[r²SCAN+U] CrSbF8 [C2/m, #12] (remark: the magnetic order is undecided): largest local moment = 2.42 μB, magnetization = 0.22 T, min(E_non-FM) − EFM = 0.0 meV per magnetic atom
[PBEsol against the same mixture] cuprite Cu2O, compare: mixture: ΔE vs. competing-phase mixture (PBEsol) = 26 meV atom⁻¹
[r²SCAN+rVV10] GdSb2 (gadolinium antimonide) [Cmce, #64]: density = 7.95 g/cm³, decomposition energy (negative if stable) = 15 meV atom⁻¹, crystal binding energy relative to isolated atoms = 4.18 eV atom⁻¹, DOS at EF = 0.25 per eV per atom
[DFT (r2SCAN)] ScCoSb (scandium cobalt antimonide) [Pnma, #62]: net magnetization = 0.33 μB per atom
[DFT (r2SCAN)] NaCaScF6 (sodium calcium scandium fluoride) [C2/c, #15]: density = 3.34 g/cm³, decomposition energy (negative if stable) = 40 meV atom⁻¹, crystal binding energy relative to isolated atoms = 5.34 eV atom⁻¹
[DFT (r2SCAN)] Ba4B2ON4 [Cmce]: formation energy = -1.50 eV atom⁻¹
[r²SCAN+rVV10] FeMoCl6 (iron molybdenum chloride) [Cc, #9]: largest local moment = 3.88 μB, magnetization = 0.13 T, min(E_non-FM) − EFM = -130 meV per magnetic atom
[DFT (r2SCAN)] MnSiF6 [Fm-3m, #225]: density = 3.01 g/cm³, crystal binding energy relative to isolated atoms = 4.88 eV atom⁻¹
[r²SCAN+rVV10] K2CuNiCl6 (potassium copper nickel chloride) [P21/c, #14]: maximal altermagnetic spin-splitting energy = 0.38 eV, average AM spin splitting = 0.031 eV, altermagnetic (AM) stabilisation energy ΔE = min(E_non-AM) − min(EAM) = 41.2 meV per magnetic atom
[DFT (r2SCAN)] ThPtIn2 intermetallic [Cmcm, #63]: formation energy = -0.77 eV atom⁻¹
[hybrid DFT (HSE06)] NpF4 [I422]: volume = 13.9 Å3/atom
[r²SCAN+rVV10] KInBr3 (potassium indium bromide) [P-3, #147]: density = 3.92 g/cm³, decomposition energy (negative if stable) = -29 meV atom⁻¹, crystal binding energy relative to isolated atoms = 2.99 eV atom⁻¹
[r²SCAN+U+rVV10] KVMoCl6 (potassium vanadium molybdenum chloride) [P3, #143]: formation energy = -1.60 eV atom⁻¹
[hybrid DFT (HSE06)] LuHfTaO6 (lutetium hafnium tantalum oxide) [C2/c, #15]: volume = 11.7 Å3/atom
[DFT (r2SCAN)] NbMnAs (niobium manganese arsenide) [P-62m, #189] (remark: the magnetic order is undecided): largest local moment = 3.15 μB, magnetization = 0.23 T, Fermi-level spin polarization magnitude = 23 %, min(E_non-FM) − EFM = -195 meV per magnetic atom
[DFT-PBEsol] CsBaNb2S6 [Cm]: density = 4.48 g/cm³, DOS at EF = 0.06 per eV per atom
[DFT-PBE] cubic K3Sb [Fm-3m, #225]: calculated direct gap Eg^dir = 0.67 eV [measured: band gap 1.4 eV (cubic, p-type photocathode)]
[hybrid DFT (HSE06)] La2CuAlO6 (lanthanum copper aluminum oxide) [R-3, #148]: volume = 11.2 Å3/atom
[r²SCAN+rVV10] Tl2CuF4 (thallium copper fluoride) [Cmce, #64]: density = 7.91 g/cm³, decomposition energy (negative if stable) = -4 meV atom⁻¹, crystal binding energy relative to isolated atoms = 3.69 eV atom⁻¹
[DFT (r2SCAN)] Re2OsC [P-3m1]: bulk modulus = 411 GPa
[hybrid DFT (HSE06)] KSnAs [P63mc]: calculated direct gap Eg^dir = 0.92 eV, bandgap calculated with spin–orbit coupling (SOC) = 0.87 eV [measured: band gap 0.65 eV (powder, diffuse reflectance)]
[hybrid DFT (HSE06)] SrHfP2 (strontium hafnium phosphide) [R-3m, #166]: calculated band gap = 0.00 eV
[hybrid DFT (HSE06)] CaCrO3 [Pnma]: net magnetization = 0.00 μB per atom
[DFT (r2SCAN)] La3ZrSb2As3 [P63/mcm, #193]: volume = 26.6 Å3/atom